How well do first-principles methods describe rock-salt LuSe?

Lattice constant a
- calculated, r²SCAN: 5.606 Å
- calculated, PBE: 5.631 Å
- calculated, PBEsol: 5.549 Å
- experiment: 5.576 Å (diffraction)
- experiment: 5.572 Å (NaCl type, 298 K)

Volume
- calculated, SOGGA: 21.24 Å³/atom
- calculated, PBE: 22.4 Å³/atom
- calculated, r2SCAN+rVV10: 21.74 Å³/atom
- calculated, WC: 21.52 Å³/atom
- calculated, LDA: 20.8 Å³/atom
- calculated, r²SCAN: 22.02 Å³/atom
- calculated, PBEsol: 21.37 Å³/atom
- calculated, r2SCAN+D4: 21.69 Å³/atom
- calculated, PET-MAD-S 1.6 (machine-learned potential): 22.22 Å³/atom
- calculated, PET-OMat-S (machine-learned potential): 22.38 Å³/atom
- calculated, HSE06: 22.2 Å³/atom
- calculated, PET-OMAD-S (machine-learned potential): 22.03 Å³/atom
- calculated, PBE+D3(BJ): 21.62 Å³/atom
- calculated, vdW-DF-cx: 21.86 Å³/atom
- experiment: 21.67 Å³/atom (diffraction)